Computed values

| Crystal | Space group | Case | Theory | Remark | Result | observed |
|---|---|---|---|---|---|---|
| Al7InP6As2 | C2 | - | PET-MAD-S 1.6+D3(BJ) (machine-learned potential) | - | bulk modulus 76 GPa | - |
| NbWTe4 | Cm | - | PBE+D3(BJ) | - | volume 24 Å³/atom | - |
| tetragonal Ca$_2$SnGe$_2$ | P4/mbm | Sb$_{Ge}$ center, Sb doping level: 25% | rVV10 | - | density of states within about 0.4 eV of the Fermi level 0.385 states/eV per atom | - |
| hexagonal WCu$_5$ | P6$_3$22 | Nb$_{W}$ center, Nb doping level: 16.7% | revPBE | - | density of states within about 0.4 eV of the Fermi level 0.629 states/eV per atom | - |
| Mg4Zn3O7 | C2/m | - | GGA-PBE | - | transverse speed of sound in a polycrystal 4.261 km/s; elastic Debye temperature 657.7 K | - |
| YTaO4 | I-4m2 | (100) surface, 8.0 Å film | SCAN | - | electron affinity 2.9 eV | - |
| rhombohedral Mg$_2$Ni$_3$P | R$\bar{3}$m | neutral V$_{P}$ center, supercell size: 24 atoms | GGA-PBE | - | mean outward shift of the defect site's first shell of neighbours 0.049 Å; largest shift of a host atom 0.086 Å | - |
| tetragonal HfZrO$_4$ | P$\bar{4}$m2 | F$_{O}$ center (next to 2 Hf), F doping level: 6.25% | GGA-PBE | - | calculated widest gap near the Fermi level 3.488 eV; calculated gap between filled and empty levels 0.000 eV | - |
| α-Pt$_2$Si | - | - | r²SCAN+D3(BJ)-ATM | - | volume 15 Å³/atom | volume 15.49 Å³/atom (diffraction) |
| hexagonal CdS | - | (11$\bar{2}$0)-oriented surface, t$_{film}$ = 10.5 Å | SevenNet-l3i5+D3(BJ) (machine-learned potential) | - | surface energy 0.5 J/m2 | - |
| orthorhombic Al$_6$P$_5$As | Pmm2 | neutral V$_{P}$ center (site 2 of 3), supercell size: 24 atoms | GGA-PBE | doubtful: the moment doesn't fit the electron count, so bands are partly filled on this k-mesh | net spin moment of the cell 0.889 μB; largest spin moment on one atom 0.069 μB | - |
| WS2 | P63/mmc | sheet, 1 layer | r2SCAN meta-GGA | - | electron affinity 3.8 eV | WS2 (R3m): electron affinity 3.62 eV (film, 1 layer, inverse photoemission with UPS) |
| Ba2ZrTiO6 | Fm-3m | Nb substituting for Ti, 1 in 4 | r²SCAN+D3(BJ) | doubtful | net spin moment of the cell 0.333 μB; largest spin moment on one atom 0.064 μB | - |
| tetragonal MnFeNi$_2$ | P4mm | - | MEAM (force field) | - | shear modulus (Hill average) 59.62 GPa; Young's modulus (Hill average) 159.7 GPa; elastic constant C11 282.4 GPa; elastic constant C12 81.26 GPa; elastic constant C13 136.8 GPa; elastic constant C33 220.0 GPa | - |
| cubic KBH$_4$ | F$\bar{4}$3m | (1 1 0)-oriented surface, t$_{film}$ = 9.4 Å | GGA-PBE | - | calculated smallest direct gap 5.289 eV | - |
| Ti$_3$GaAl$_2$ | - | (001) surface slab, thickness ≈ 14 Å, indexed as {101} in the underlying tetragonal cell | GGA-PBEsol | - | work function 4.2 eV | - |
| orthorhombic SnSi$_4$C$_5$ | Imm2 | - | PET-OMAD-S (machine-learned potential) | - | shear modulus (Hill average) 142.8 GPa; Young's modulus (Hill average) 343.6 GPa; highest zone-centre vibration of the computed cell 845.4 cm⁻¹ | - |
| tetragonal W$_2$B | I4/mcm | (1 0 1)-oriented surface, t$_{film}$ = 3.6 Å | GGA-PBEsol | - | surface energy 3.6 J/m2 | - |
| orthorhombic HfSnSi$_2$O$_8$ | Immm | - | GGA-PBEsol | - | calculated band gap 2.5 eV | - |
| B1 HfN | - | neutral N$_{i}$ center, supercell size: 32 atoms | GGA-PBEsol | - | largest shift of a host atom 0.311 Å | - |
| orthorhombic TaNbW$_2$Se$_8$ | Pmm2 | - | rev-vdW-DF2 | - | energy of formation -0.7 eV/atom | - |
| orthorhombic TaNbAsP | Imm2 | (0 1 0)-oriented surface, t$_{film}$ = 6.9 Å | PW91 | - | density of states within about 0.2 eV of the Fermi level 0.530 states/eV per atom | - |
| rhombohedral InF$_3$ | R$\bar{3}$c | (11$\bar{2}$0)-oriented surface, t$_{film}$ = 10.8 Å | DFT-LDA | doubtful: it includes the strain energy of another functional's geometry | surface energy 0.9 J/m2 | - |
| beta-Ga2O3 | C2/m | (100) surface, 6.1 Å film | PBE0@PBE | - | electron affinity 4.3 eV | electron affinity 4 eV (single crystal, (100) face, photoemission spectroscopy) |